Compound	Space group	Case	Method	Remark	Result	measured
alpha-gallium sesquioxide	-	neutral Ga vacancy, 40-atom cell	DFT (LDA)	-	computed largest eigenvalue gap in the neighborhood of the Fermi level 2.539 eV; computed highest occupied to lowest unoccupied eigenvalue gap 0.067 eV	undoped Ga2O3 (α, corundum, R-3c): band gap = 5.1 eV
WSSe	P-6m2, hexagonal	As substitutional on S, 1 in 8	DFT (r2SCAN)	-	computed largest eigenvalue gap in the neighborhood of the Fermi level 0.758 eV; computed highest occupied to lowest unoccupied eigenvalue gap 0.000 eV	WSSe (P3m1): optical gap = 1.9 eV (film, 1 layer, 0 K, photoluminescence)
zinc-blende aluminium nitride	-	Cd substitutional on Al, 1 in 27	revPBE+D3	-	computed largest eigenvalue gap in the neighborhood of the Fermi level 2.784 eV; computed highest occupied to lowest unoccupied eigenvalue gap 0.000 eV	undoped AlN (zincblende, F-43m): band gap = 5.4 eV (0 K)
La2O2Se (lanthanum oxyselenide)	P-3m1, trigonal	-	HSEsol	-	computed largest eigenvalue gap in the neighborhood of the Fermi level 3.305 eV; computed highest occupied to lowest unoccupied eigenvalue gap 3.305 eV	-
GeBiSb3Te7	P3m1, trigonal	neutral Te vacancy (site 5 of 7), 36-atom cell	vdW-DF	-	computed largest eigenvalue gap in the neighborhood of the Fermi level 0.299 eV; computed highest occupied to lowest unoccupied eigenvalue gap 0.299 eV	-
GaBN2	P3m1, trigonal	Pb substitutional on Ga (site 1 of 3), 1 in 12	DFT (r2SCAN)	-	computed largest eigenvalue gap in the neighborhood of the Fermi level 0.874 eV; computed highest occupied to lowest unoccupied eigenvalue gap 0.534 eV	-
rock-salt lead monotelluride	-	-	PBE0	-	computed largest eigenvalue gap in the neighborhood of the Fermi level 1.705 eV; computed highest occupied to lowest unoccupied eigenvalue gap 1.705 eV	band gap = 0.31 eV (rock salt, 300 K)
NiKPS4	P4_2/mnm, tetragonal	neutral Ni vacancy (site 2 of 2), 28-atom cell	DFT (PBEsol)	doubtful: the moment doesn't fit the electron count, so bands are partly filled on this k-mesh	computed largest eigenvalue gap in the neighborhood of the Fermi level 0.772 eV; computed highest occupied to lowest unoccupied eigenvalue gap 0.000 eV	-
CuPt-ordered GaP0.5As0.5	-	neutral interstitial F atom, 28-atom cell	DFT (PBE)	-	computed largest eigenvalue gap in the neighborhood of the Fermi level 1.146 eV; computed highest occupied to lowest unoccupied eigenvalue gap 0.000 eV	undoped GaP0.5As0.5 (alloy, F-43m): band gap = 2.0 eV (300 K)
BaSrTi2O6	Pm	V substituting for Ti (site 2 of 2), 25% V	hybrid DFT (HSE06)	-	computed largest eigenvalue gap in the neighborhood of the Fermi level 2.082 eV; computed highest occupied to lowest unoccupied eigenvalue gap 0.000 eV	Ba0.5Sr0.5TiO3 (alloy, Pm-3m): optical gap = 3.96 eV (film)
ferroelectric lithium metatantalate	-	neutral Li vacancy, 40-atom cell	mBJ	-	computed largest eigenvalue gap in the neighborhood of the Fermi level 4.391 eV; computed highest occupied to lowest unoccupied eigenvalue gap 0.000 eV	undoped LiTaO3 (R3c): band gap = 4.7 eV
GaSc5N6	P-3m1, trigonal	-	HSEsol	-	computed largest eigenvalue gap in the neighborhood of the Fermi level 1.196 eV; computed highest occupied to lowest unoccupied eigenvalue gap 1.196 eV	-
SrKCO3F	Amm2, orthorhombic	under +2% of biaxial strain in the (11-20) plane	DFT (PBE)	-	computed largest eigenvalue gap in the neighborhood of the Fermi level 3.992 eV; computed highest occupied to lowest unoccupied eigenvalue gap 3.992 eV	unstrained SrKCO3F (P-6m2): optical gap = 6.36 eV (single crystal, UV transmission cut-off wavelength)
ordered In0.5Al0.5Sb	Cm, monoclinic	-	DFT (PBE)	-	computed largest eigenvalue gap in the neighborhood of the Fermi level 0.538 eV; computed highest occupied to lowest unoccupied eigenvalue gap 0.538 eV	-
Ge3Si3N8	P-6	neutral N-on-Ge antisite, 28-atom cell	DFT (r2SCAN)	-	computed largest eigenvalue gap in the neighborhood of the Fermi level 0.794 eV; computed highest occupied to lowest unoccupied eigenvalue gap 0.794 eV	-
ordered Cd0.25Zn0.75S	P3m1, trigonal	In substitutional on Cd, 1 in 4	WC	doubtful: the moment doesn't fit the electron count, so bands are partly filled on this k-mesh	computed largest eigenvalue gap in the neighborhood of the Fermi level 1.305 eV; computed highest occupied to lowest unoccupied eigenvalue gap 0.000 eV	Cd0.25Zn0.75S (alloy, P63mc): band gap = 3.2 eV (film, optical absorption)
Al3Ga2N5	R-3m	Mg substituting for Ga, 16.7% Mg	RPBE	-	computed largest eigenvalue gap in the neighborhood of the Fermi level 2.665 eV; computed highest occupied to lowest unoccupied eigenvalue gap 0.000 eV	Al0.6Ga0.4N (alloy, wurtzite, P63mc): band gap = 4.72 eV (film, 295 K, optical transmission)
HgZn5S3Se3	P3m1	As substituting for S (next to 3 Hg and 1 Zn), 1 in 9	DFT (PBE)	-	computed largest eigenvalue gap in the neighborhood of the Fermi level 0.466 eV; computed highest occupied to lowest unoccupied eigenvalue gap 0.000 eV	-
SrSiN2	P2_1/c, monoclinic	-	DFT (r2SCAN)	-	computed largest eigenvalue gap in the neighborhood of the Fermi level 3.524 eV; computed highest occupied to lowest unoccupied eigenvalue gap 3.524 eV	band gap = 4.2 eV (powder, diffuse reflectance)
CsIO3 (caesium iodate)	R3m, rhombohedral	-	hybrid DFT (HSE06)	-	computed largest eigenvalue gap in the neighborhood of the Fermi level 4.293 eV; computed highest occupied to lowest unoccupied eigenvalue gap 4.293 eV	band gap = 4.2 eV (powder)
cristobalite-type boron orthophosphate	I-4, tetragonal	-	DFT (PBEsol)	-	computed largest eigenvalue gap in the neighborhood of the Fermi level 7.307 eV; computed highest occupied to lowest unoccupied eigenvalue gap 7.307 eV	-
PtSnTeSSe2	-	neutral antisite Sn on the Te sublattice in a sheet, 36-atom cell	hybrid DFT (HSE06)	-	computed largest eigenvalue gap in the neighborhood of the Fermi level 1.237 eV; computed highest occupied to lowest unoccupied eigenvalue gap 1.237 eV	-
FeNbO4 (ferric niobate)	F222, orthorhombic	Sn substitutional on Fe, 1 in 8	PBEsol+U	doubtful: the moment doesn't fit the electron count, so bands are partly filled on this k-mesh	computed largest eigenvalue gap in the neighborhood of the Fermi level 1.398 eV; computed highest occupied to lowest unoccupied eigenvalue gap 0.000 eV	undoped FeNbO4 (phase not stated): optical gap = 2.05 eV (indirect, photoelectrolysis quantum efficiency)
GeSi6	P1, triclinic	-	hybrid DFT (HSE06)	-	computed largest eigenvalue gap in the neighborhood of the Fermi level 1.172 eV; computed highest occupied to lowest unoccupied eigenvalue gap 1.172 eV	-
alpha-trisilicon tetranitride	-	-	PBE0	-	computed largest eigenvalue gap in the neighborhood of the Fermi level 6.860 eV; computed highest occupied to lowest unoccupied eigenvalue gap 6.860 eV	optical gap = 5.6 eV (powder, diffuse reflectance edge)
YLa5O9	Cm, monoclinic	P substitutional on O (site 1 of 9), 1 in 18	hybrid DFT (HSE06)	-	computed largest eigenvalue gap in the neighborhood of the Fermi level 2.386 eV; computed highest occupied to lowest unoccupied eigenvalue gap 1.308 eV; total magnetic moment per cell 1 μB; highest spin moment of any atom 0.480 μB	-
wurtzite boron monophosphide	-	-	mBJ	-	computed largest eigenvalue gap in the neighborhood of the Fermi level 2.014 eV; computed highest occupied to lowest unoccupied eigenvalue gap 2.014 eV	BP (adamantine, F-43m): band gap = 2.0 eV (300 K)
Hf2LaKO6	I-42m, tetragonal	-	DFT (PBEsol)	-	computed largest eigenvalue gap in the neighborhood of the Fermi level 4.059 eV; computed highest occupied to lowest unoccupied eigenvalue gap 4.059 eV	-
MgSc2O4	Fd-3m, cubic	neutral Mg vacancy, 28-atom cell	AM05	-	computed largest eigenvalue gap in the neighborhood of the Fermi level 3.579 eV; computed highest occupied to lowest unoccupied eigenvalue gap 0.000 eV	-
InSc2YN4	I-4m2, tetragonal	neutral Sc vacancy (site 2 of 2), 32-atom cell	DFT (PBE)	doubtful: the moment doesn't fit the electron count, so bands are partly filled on this k-mesh	computed largest eigenvalue gap in the neighborhood of the Fermi level 0.887 eV; computed highest occupied to lowest unoccupied eigenvalue gap 0.000 eV	-
SnGe3Si2N8	R3m	-	DFT (LDA)	-	computed largest eigenvalue gap in the neighborhood of the Fermi level 1.937 eV; computed highest occupied to lowest unoccupied eigenvalue gap 1.937 eV	-
α-quartz-type beryllium difluoride	-	-	HSE06@PBE	-	computed largest eigenvalue gap in the neighborhood of the Fermi level 10.93 eV; computed highest occupied to lowest unoccupied eigenvalue gap 10.93 eV	-